Simulation summary

Formula & Symmetry & Case & Functional & Remark & Result & experiment \\
\hline
orthorhombic WTe$_{2}$ & - & uniaxial strain ε = -2% along [010] & PBE+D3(BJ) & - & electronic density of states near the Fermi level (within about 0.4 eV) 0.267 states/eV per atom; strain-induced change in total energy 4.838 meV per atom; uniaxial stress (+ tensile, − compressive) -3.067 GPa & - \\
titanium vanadium carbide Ti$_{3}$V$_{3}$C$_{4}$ & #156 & - & MACE-MPA-0 (machine-learned potential) & - & softest optical mode frequency at q = 0 (negative if unstable) -82.48 cm⁻¹ & - \\
clinopyroxene MgCaSi$_{2}$O$_{6}$ & - & (001) in-plane biaxial strain of +1% & mBJ & - & calculated smallest direct gap 7.260 eV & - \\
Cd$_{5}$Hg$_{2}$S$_{6}$Te & #160 & - & PBE+D3 & - & formation energy from the elements -0.51 eV atom⁻¹ & - \\
rutile VO$_{2}$ & #136 & at p = 5 GPa & DFT (r2SCAN) & - & calculated E$_{gap}$ 0.00 eV & VO2 (monoclinic M) at ambient pressure: band gap = 0.7 eV (approximate, insulating low-temperature phase) \\
hafnium niobium nitride Hf$_{3}$NbN$_{2}$ & #38 & - & TPSS & - & electronic density of states near the Fermi level (within about 0.2 eV) 0.378 states/eV per atom & - \\
Sr2ZrHfO6 & I4/m & - & HSE06@PBE & - & calculated E$_{gap}$ 5.78 eV & - \\
HfSnO4 & Cmmm & - & DFT (PBEsol) & - & relative energy E$_{rel}$ (reference: R-3m structure) -117.8 meV per atom & - \\
NaGe$_{2}$N$_{3}$ & #36 & - & optB88-vdW & - & calculated E$_{gap}$ 2.34 eV & - \\
cobalt zinc telluride CoZnTe$_{2}$ & #160 & uniaxial strain ε = -3% along [1-100] & MACE-MPA-0 (machine-learned potential) & - & cell volume per atom 26.3 Å3/atom & - \\
Pb3SSeTe & P3m1, #156 & - & SevenNet-l3i5 (machine-learned potential) & - & cell volume per atom 30.7 Å3/atom & - \\
Y$_{2}$CsCAs & #99 & - & DFT (PBE) & - & formation energy from the elements -0.38 eV atom⁻¹ & - \\
InGaAsBi & Pmm2 & +2.4% biaxial strain in the (100) plane & PET-MAD-S 1.6 (machine-learned potential) & - & strain-induced change in total energy 8.230 meV per atom; mean in-plane stress (negative in compression) 1.786 GPa & - \\
hexagonal FeTe & #194 & relaxed from Pnma & DFT (PBEsol) & - & net magnetization 0.72 μB per atom & - \\
SiO2 & P6222 & - & DFT (LDA) & - & cell volume per atom 13.5 Å3/atom & volume = 13.23 Å³/atom (diffraction) \\
barium tin nitride BaSnN$_{3}$ & #221 & - & DFT (PBE) & - & mass per unit volume 6.250 g/cm^3; mean NN distance 2.325 Å; lattice parameter a 4.294 Å; average distance from the N site to its 2 nearest neighbors 2.147 Å & - \\
La-Cu compound LaCu$_{2}$ & #191 & at p = 3 GPa & DFT (r2SCAN) & - & electronic density of states near the Fermi level (within about 0.2 eV) 0.556 states/eV per atom; mean Fermi velocity ⟨v$_{F}$⟩ 5.810 10⁵ m/s & - \\
calcium aluminum tin oxide CaAl$_{2}$SnO$_{6}$ & #155 & at p = 5 GPa & DFT (r2SCAN) & - & volume change -2.530 % & - \\
hafnium scandium titanium silicide Hf$_{3}$ScTi$_{4}$Si$_{8}$ & #6 & - & DFT (r2SCAN) & - & electronic density of states near the Fermi level (within about 0.4 eV) 0.365 states/eV per atom & - \\
Sr2TiNbO6 & P4/mmm & -0.8% biaxial strain in the (100) plane & DFT (r2SCAN) & - & electronic density of states near the Fermi level (within about 0.2 eV) 0.201 states/eV per atom & - \\
tantalum niobium nitride TaNb$_{2}$N$_{3}$ & #139 & - & RPBE & - & calculated E$_{gap}$ 0.00 eV & - \\
Cu-Au-Sn compound CuAuSn$_{8}$ & #21 & - & DFT (PBEsol) & doubtful & electronic density of states near the Fermi level (within about 0.2 eV) 0.458 states/eV per atom & - \\
Hf$_{2}$GeSiO$_{8}$ & #156 & - & MACE-MPA-0 (machine-learned potential) & - & softest optical mode frequency at q = 0 (negative if unstable) -190.3 cm⁻¹ & - \\
Bi3As3Te4Se2 & P3m1 & on the lattice of Bi3Sb3Te4Se2 & hybrid DFT (HSE06) & doubtful: the step to a band edge, which was taken from another method's bands, may not hold here & calculated E$_{gap}$ 0.40 eV & - \\
V2MoO8 & - & sheet & DFT (PBEsol) & doubtful & CBM depth below vacuum 7.17 eV & - \\
MgAu3 & Pm-3m & - & DFT (PBEsol) & - & formation energy from the elements -0.41 eV atom⁻¹ & - \\
Co$_{6}$VGe$_{3}$Si$_{3}$ & #183 & - & DFT (PBEsol) & - & net magnetization 0.06 μB per atom & - \\
Ni$_{8}$GeSi$_{7}$ & #6 & (100) in-plane biaxial strain of +1% & MACE-MPA-0 (machine-learned potential) & - & cell volume per atom 12.4 Å3/atom & - \\
cesium niobium fluoride CsNbF$_{6}$ & #148 & - & DFT (PBEsol) & - & calculated smallest direct gap 5.484 eV & - \\
hafnium boride HfB & #225 & fixed HfC cell & DFT (r2SCAN) & - & Poisson's ratio ν$_{H}$ in the Hill approximation 0.305; longitudinal wave velocity of the polycrystalline aggregate 5.930 km/s; polycrystalline transverse sound velocity 3.138 km/s; Debye temperature Θ$_{D}$ from the average sound velocity 450.7 K & - \\
ilmenite-type TiMgO$_{3}$ & - & - & r2SCAN+D3(BJ) & - & elastic tensor component C$_{33}$ 288.2 GPa; elastic tensor component C$_{44}$ 89.49 GPa; Poisson's ratio ν$_{H}$ in the Hill approximation 0.274; longitudinal wave velocity of the polycrystalline aggregate 8.923 km/s; polycrystalline transverse sound velocity 4.975 km/s; Debye temperature Θ$_{D}$ from the average sound velocity 762.5 K & longitudinal speed of sound = 8.38 km/s (ilmenite structure, polycrystal), transverse speed of sound = 4.49 km/s (ilmenite structure, polycrystal), Debye temperature = 687 K (from elastic constants, from the density and sound velocities measured by Liebermann) \\
TiMgPBr & #25 & - & DFT (PBEsol) & - & mass per unit volume 3.034 g/cm^3; mean NN distance 2.457 Å; lattice parameter a 3.985 Å; unit-cell edge length b 4.275 Å; c-axis lattice parameter 5.880 Å; average distance from the Ti site to its 4 nearest neighbors 2.516 Å & - \\